Calculated properties

Ca₃(PO₄)₂ (space group R3̄m, No. 166) by HSE06, on the structure from r2SCAN, of the electrons alone, at long wavelengths => refractive index from the HSE06 hybrid functional 1.711, HSE06-calculated refractive-index anisotropy Δn 0.021; vs measured: refractive index 1.706 (at 589 nm, along c, immersion method); Ca3(PO4)2 (α, P21/c): size of the birefringence 0.003
SrCu₂O₄ (space group Ibam, No. 72) by r2SCAN => formation energy per atom -1.45 eV per atom
Zr₃NbCuAl (space group C2, No. 5) by PBE => net magnetic moment μ 0.00 μB per atom
KAuCdPo₂ (space group I4̄m2, No. 119) by r2SCAN+rVV10 => net magnetic moment μ 0.00 μB per atom
Y₂AlGe₂ (space group P4/mbm, No. 127) by r2SCAN => formation energy per atom -0.80 eV per atom
Hg2I2ClF (space group Cm) by HSE06 => theoretical minimum direct band gap 2.90 eV
PrRh₃B₂ (space group P6/mmm, No. 191) by r2SCAN+rVV10 => cell volume per atom 13.4 Å³ per atom; vs measured: volume 13.37 Å³/atom (diffraction)
CsYZr₂O₆ (space group Cm, No. 8) by r2SCAN => formation energy per atom -3.38 eV per atom
LuTeI (space group Cmcm, No. 63) by r2SCAN => high-frequency relative permittivity 5.55
Ti₂₀Al₁₂N₁₃ (space group P3m1, No. 156) by r2SCAN, from the Fermi surface => average Drude plasma frequency 2.96 eV
RhSn (space group Pnma, No. 62) by r2SCAN => formation energy per atom -0.49 eV per atom
ScNbGaC (space group P63mc) by PBEsol, at 300 K with vibrations => PBEsol volume at 300 K including vibrational effects 15.22 Å³ per atom
Ac4PbBi3 (space group R-3m) by r2SCAN+rVV10 => density 8.95 g cm⁻³, E_coh per atom 4.37 eV per atom, density of states at the Fermi level 0.351 per eV per atom
KBa2AgO4 (space group P4/mmm) by G0W0 with the Bethe-Salpeter equation (from r2SCAN) (remark: estimated for the indirect exciton, with the direct one at 2.37 eV) => theoretical optical energy gap from BSE on top of G0W0 2.26 eV
BaCrTe₂ (space group Cmcm, No. 63) by r2SCAN+rVV10 => cell volume per atom 34.4 Å³ per atom
RhSiP (space group F4̄3m, No. 216), element: Rh by r2SCAN, with a core hole => average Rh 3d5/2 binding energy (core-hole method) 308.17 eV, span of 3d5/2 XPS binding energies over all rhodium sites 0.00 eV
CrSnSe₂ (space group Cmcm, No. 63) by r2SCAN+rVV10 => cell volume per atom 25.5 Å³ per atom
AlZr₂SiTe₂ (space group P4̄m2, No. 115) by r2SCAN+rVV10 => net magnetic moment μ 0.00 μB per atom
BaRuP (space group P4/nmm) by r2SCAN+rVV10 => formation energy per atom -0.97 eV per atom
CaRh₂B₂N (space group I4/mmm, No. 139) by r2SCAN => cell volume per atom 12.0 Å³ per atom
Mg₂RhAl (space group F4̄3m, No. 216) by r2SCAN => integrated solar absorptance A_sol of an optically flat surface 36 %, −ε_1/ε_2 at 633 nm 0.00, reflectance at 633 nm 33 %, visible light transmission (VLT) at 10 nm film thickness 42 %, difference in %R between polarizations (λ = 633 nm) 0 points, ratio of the second-largest to the largest principal plasma energy 1
CaCl₂ (space group Cmmm, No. 65) by HSE06 => cell volume per atom 30.1 Å³ per atom; vs measured: CaCl2 (Pnnm): volume 28.09 Å³/atom (diffraction)
xenotime ErPO₄ by HSE06 (remark: 4f levels left out) => theoretical electronic band gap 8.34 eV
Tl₃HgBr₅ (space group P4/mmm, No. 123) by r2SCAN+rVV10 (remark: without LO-TO splitting) => highest phonon wavenumber at q = 0 (without LO–TO splitting) 197 cm^-1
Rb₂LiAlF₆ (space group Fm3̄m, No. 225) by PBEsol => density 4.03 g cm⁻³
YNiBC (space group P4/nmm, No. 129) by r2SCAN, from the Fermi surface => average Drude plasma frequency 3.37 eV
CuCoO₂ (space group C2/m, No. 12) by r2SCAN+U => cell volume per atom 9.9 Å³ per atom; vs measured: CuCoO2 (R-3m): volume 10.05 Å³/atom (diffraction)
MgAg₃ (space group P6₃/mmc, No. 194) by r2SCAN => 300 K resistivity of 8-nm-wide square nanowires calculated with the r²SCAN functional 14.0 uOhm cm
Li₃YF₆ (space group Pmn2₁, No. 31) by a switching path (energies and Berry phases in r2SCAN) => theoretical polarization switching field 25.4 MV/cm
Th₂Si(P₂O₇)₃ (space group P1̄, No. 2) by PBEsol => high-frequency relative permittivity 2.79, lowest zone-centre optical mode frequency 58 cm^-1, ω_max(Γ) with LO–TO splitting 1239 cm^-1
Rb2P3 (space group Fddd) by HSE06 => theoretical minimum direct band gap 1.73 eV
NaPd₃ (space group R3̄m, No. 166) by r2SCAN, from the Fermi surface => average Drude plasma frequency 4.16 eV